## CdMgO<sub>3</sub>Zn in Cm
SevenNet-l3i5 (machine-learned potential) results
Hill-averaged shear modulus G<sub>H</sub>: 31.74 GPa
Young's modulus (Voigt–Reuss–Hill average): 86.95 GPa
max. Γ phonon freq. (computed cell): 555.8 cm⁻¹
MgZn<sub>2</sub>O<sub>3</sub>–MgCd<sub>2</sub>O<sub>3</sub> mixing energy (P3m1 endmembers as reference): 1.218 meV/atom
Poisson's ratio ν<sub>H</sub> in the Hill approximation: 0.369
longitudinal wave speed c<sub>L</sub> in a polycrystal: 5.529 km/s

## ordered Sc<sub>0.8</sub>Al<sub>0.2</sub>N in C2/m
PET-OMAD-S (machine-learned potential) results
Hill-averaged shear modulus G<sub>H</sub>: 156.3 GPa
Young's modulus (Voigt–Reuss–Hill average): 375.3 GPa
Poisson's ratio ν<sub>H</sub> in the Hill approximation: 0.200
longitudinal wave speed c<sub>L</sub> in a polycrystal: 9.810 km/s
v<sub>t</sub> (polycrystal): 6.005 km/s
Debye temperature Θ<sub>D</sub> from the average sound velocity: 898.4 K

## O<sub>2</sub>STeZr<sub>2</sub> in P2<sub>1</sub>
MACE-MPA-0 (machine-learned potential) results
Hill-averaged shear modulus G<sub>H</sub>: 32.44 GPa
Young's modulus (Voigt–Reuss–Hill average): 88.79 GPa
max. Γ phonon freq. (computed cell): 475.1 cm⁻¹
ZrOS–ZrOTe mixing energy (P213 endmembers as reference): 38.64 meV/atom
Poisson's ratio ν<sub>H</sub> in the Hill approximation: 0.369
longitudinal wave speed c<sub>L</sub> in a polycrystal: 5.035 km/s

## As<sub>2</sub>Fe<sub>2</sub>LiZn in Pmma
PET-OMat-S (machine-learned potential) results
Hill-averaged shear modulus G<sub>H</sub>: 46.14 GPa
Young's modulus (Voigt–Reuss–Hill average): 119.2 GPa
Poisson's ratio ν<sub>H</sub> in the Hill approximation: 0.291
longitudinal wave speed c<sub>L</sub> in a polycrystal: 4.947 km/s
v<sub>t</sub> (polycrystal): 2.684 km/s
Debye temperature Θ<sub>D</sub> from the average sound velocity: 366.3 K

## zincblende indium nitride
DFT-PBE results
remark: doubtful
Hill-averaged shear modulus G<sub>H</sub>: 48.19 GPa
Young's modulus (Voigt–Reuss–Hill average): 127.6 GPa
elastic stiffness coefficient c<sub>11</sub>: 154.6 GPa
elastic stiffness coefficient c<sub>12</sub>: 103.6 GPa
elastic stiffness coefficient c<sub>44</sub>: 73.65 GPa
Poisson's ratio ν<sub>H</sub> in the Hill approximation: 0.324

## BaHfO<sub>9</sub>Sr<sub>2</sub>Ti<sub>2</sub> in P-3m1
SevenNet-l3i5 (machine-learned potential) results
Hill-averaged shear modulus G<sub>H</sub>: 94.45 GPa
Young's modulus (Voigt–Reuss–Hill average): 237.2 GPa
elastic stiffness coefficient c<sub>11</sub>: 288.1 GPa
elastic stiffness coefficient c<sub>12</sub>: 101.3 GPa
elastic stiffness coefficient c<sub>13</sub>: 99.41 GPa
elastic stiffness coefficient c<sub>33</sub>: 280.3 GPa

## AlAs<sub>3</sub>In<sub>4</sub>P<sub>2</sub> in Cm
PET-OMAD-S (machine-learned potential) results
Hill-averaged shear modulus G<sub>H</sub>: 28.44 GPa
Young's modulus (Voigt–Reuss–Hill average): 73.82 GPa
Poisson's ratio ν<sub>H</sub> in the Hill approximation: 0.298
H<sub>V</sub> (empirical estimate): 4.294 GPa
longitudinal wave speed c<sub>L</sub> in a polycrystal: 4.465 km/s
v<sub>t</sub> (polycrystal): 2.396 km/s

## Al3As2Sb in Imm2
MACE-MPA-0 (machine-learned potential) results
Hill-averaged shear modulus G<sub>H</sub>: 30.44 GPa
Young's modulus (Voigt–Reuss–Hill average): 79.46 GPa
Poisson's ratio ν<sub>H</sub> in the Hill approximation: 0.305
H<sub>V</sub> (empirical estimate): 4.596 GPa
longitudinal wave speed c<sub>L</sub> in a polycrystal: 5.297 km/s
v<sub>t</sub> (polycrystal): 2.804 km/s

## In5GaSbAs5 in Cm
SevenNet-l3i5+D3(BJ) (machine-learned potential) results
Hill-averaged shear modulus G<sub>H</sub>: 19.84 GPa
Young's modulus (Voigt–Reuss–Hill average): 52.81 GPa
max. Γ phonon freq. (computed cell): 215.4 cm⁻¹
In<sub>5</sub>GaAs<sub>6</sub>–In<sub>5</sub>GaSb<sub>6</sub> mixing energy (Cm endmembers as reference): 1.668 meV/atom
Poisson's ratio ν<sub>H</sub> in the Hill approximation: 0.331
H<sub>V</sub> (empirical estimate): 2.996 GPa

## ordered Zr<sub>0.5</sub>Ti<sub>0.5</sub>O<sub>2</sub> in Pmc2<sub>1</sub>
DFT-PBEsol results
Hill-averaged shear modulus G<sub>H</sub>: 22.62 GPa
Young's modulus (Voigt–Reuss–Hill average): 57.64 GPa
Poisson's ratio ν<sub>H</sub> in the Hill approximation: 0.274
longitudinal wave speed c<sub>L</sub> in a polycrystal: 4.880 km/s
v<sub>t</sub> (polycrystal): 2.721 km/s
Debye temperature Θ<sub>D</sub> from the average sound velocity: 341.7 K
measured: Zr0.5Ti0.5O2 (alloy, Pbcn): Young's modulus = 161 GPa (impulse excitation on ceramics of several porosities)

## HfN<sub>4</sub>Zr<sub>2</sub> in I-42d
PET-OMat-S (machine-learned potential) results
Hill-averaged shear modulus G<sub>H</sub>: 25.32 GPa
Young's modulus (Voigt–Reuss–Hill average): 71.19 GPa
max. Γ phonon freq. (computed cell): 771.5 cm⁻¹
Hf<sub>3</sub>N<sub>4</sub>–Zr<sub>3</sub>N<sub>4</sub> mixing energy (I-43d endmembers as reference): -0.336 meV/atom
Poisson's ratio ν<sub>H</sub> in the Hill approximation: 0.406

## Cd2Zn2TeSe3 in R3m
MACE-MPA-0+D3(BJ) (machine-learned potential) results
Hill-averaged shear modulus G<sub>H</sub>: 14.36 GPa
Young's modulus (Voigt–Reuss–Hill average): 39.14 GPa
elastic stiffness coefficient c<sub>11</sub>: 69.99 GPa
elastic stiffness coefficient c<sub>12</sub>: 35.66 GPa
elastic stiffness coefficient c<sub>13</sub>: 32.51 GPa
elastic stiffness coefficient c<sub>33</sub>: 88.64 GPa

## AgAl<sub>2</sub>CuS<sub>2</sub>Se<sub>2</sub> in P1
PET-OMAD-S+D3(BJ) (machine-learned potential) results
Hill-averaged shear modulus G<sub>H</sub>: 21.86 GPa
Young's modulus (Voigt–Reuss–Hill average): 59.78 GPa
max. Γ phonon freq. (computed cell): 445.9 cm⁻¹
CuAlSSe–AgAlSSe mixing energy (Cc endmembers as reference): 8.864 meV/atom

## ordered Cs<sub>0.5</sub>Rb<sub>0.5</sub>I in R-3m
MACE-MPA-0 (machine-learned potential) results
Hill-averaged shear modulus G<sub>H</sub>: 5.03 GPa
Young's modulus (Voigt–Reuss–Hill average): 12.98 GPa
elastic stiffness coefficient c<sub>11</sub>: 17.06 GPa
elastic stiffness coefficient c<sub>12</sub>: 6.61 GPa
elastic stiffness coefficient c<sub>13</sub>: 7.82 GPa
elastic stiffness coefficient c<sub>33</sub>: 14.32 GPa

## ZrTiSi2 in Pmc21
SevenNet-0 (machine-learned potential) results
Hill-averaged shear modulus G<sub>H</sub>: 66.01 GPa
Young's modulus (Voigt–Reuss–Hill average): 171.7 GPa

## ordered Si<sub>0.375</sub>Ge<sub>0.625</sub> in P-43m
PET-OMAD-S (machine-learned potential) results
Hill-averaged shear modulus G<sub>H</sub>: 44.48 GPa
Young's modulus (Voigt–Reuss–Hill average): 110.6 GPa
enthalpy of mixing ΔH<sub>mix</sub> with respect to pure Fd-3m silicon and Fd-3m germanium: 11.19 meV/atom
Poisson's ratio ν<sub>H</sub> in the Hill approximation: 0.243
H<sub>V</sub> (empirical estimate): 6.716 GPa
longitudinal wave speed c<sub>L</sub> in a polycrystal: 5.515 km/s